Simulation summary

crystal & space group & case & method & remark & V/N [A^3/atom] & experiment \\
\hline
CuGa$_{3}$As$_{2}$Se$_{2}$ & P$\bar{4}$m2 & under 1.5 GPa pressure & SCAN0 & - & 22 & - \\
Pb$_{2}$GeSSe$_{5}$ & P3m1 & - & r²SCAN+rVV10 & - & 24 & - \\
HgInAt$_{4}$ & I$\bar{4}$ & - & PET-MAD-S 1.6 (machine-learned potential) & doubtful: it relaxed to a cell whose proportions differ from the given one's by over 8% & 45 & - \\
zinc-blende CuO & - & uniaxially strained by -2.4% along [110] & MACE-MPA-0 (machine-learned potential) & - & 12 & unstrained CuO (C2/c): volume = 10.13 Å³/atom (diffraction) \\
BeHgS$_{2}$ & P$\bar{4}$m2 & - & DFT-PBEsol & - & 19 & - \\
AlB2N3 & P-4m2 & +1% biaxial strain in the (001) plane & DFT-PBEsol & - & 7 & - \\
InAl$_{3}$N$_{4}$ & P3m1 & biaxial ε$_{∥}$ = +1.6%, (0001) plane & PET-MAD-S 1.6+D3(BJ) (machine-learned potential) & - & 12 & - \\
Ir$_{2}$InGa & P4/mmm & - & DFT-PBEsol & - & 15 & - \\
TiRh7 & Fm-3m & - & r²SCAN+rVV10 & - & 14 & - \\
Al$_{2}$Ag$_{2}$Se$_{3}$S & Cm & under 2 GPa pressure & DFT-r2SCAN & - & 20 & - \\
FeIr5 & Cmmm & -1.2% uniaxial strain along [100] & DFT-r2SCAN & - & 14 & - \\
In3Al2As5 & R3m & - & r²SCAN50 & - & 25 & - \\
Mg$_{2}$ZnS$_{3}$ & P$\bar{3}$m1 & - & DFT-PBEsol & - & 17 & - \\
KNa$_{3}$Pt$_{2}$H$_{4}$ & P$\bar{4}$m2 & - & DFT-PBEsol & - & 18 & - \\
TaRu2Ge & Fm-3m & - & rev-vdW-DF2 & - & 15 & - \\
cubic BaSi$_{2}$ & - & biaxial ε$_{∥}$ = +2.4%, (001) plane & DFT-HSE06 & - & 26 & unstrained BaSi2 (P-3m1): volume = 25.20 Å³/atom (diffraction) \\